Q: What does r²SCAN give for Ba2VSe4 [P2_1/m, #11]?
A: The volume is 31.1 Å³ per atom.

Q: What does r²SCAN give for Ba4Co3O10 [Cmce]?
A: The volume is 13.9 Å³ per atom.

Task: estimate the HSEsol result for Pb7CdSn8Te16 [Cm, #8] (no spin).
Answer: volume 31.8 Å³ per atom

When NaGeSbO5 (C2/c) is measured, the volume is 12.40 Å³/atom (diffraction).
Task: estimate the HSE06 result for NaGeSbO5 [C2/c].
Answer: volume 12.4 Å³ per atom

Q: What does r2SCAN+rVV10 give for rhombohedral Lu6UO12?
A: The volume is 13.2 Å³ per atom.

Measurements on PtSb2 (Pa-3) find a volume of 22.28 Å³/atom (diffraction).
Task: estimate the r²SCAN result for pyrite-type PtSb2 [Pa-3].
Answer: volume 22.9 Å³ per atom

Experimentally, LaCrOS2 (Pnma) has a volume of 17.41 Å³/atom (diffraction).
Task: estimate the r2SCAN+rVV10 result for LaCrOS2 [Pnma, #62].
Answer: volume 17.5 Å³ per atom

Q: What does r²SCAN give for LaHf2Ir2 [I4/mmm, #139]?
A: The volume is 22.4 Å³ per atom.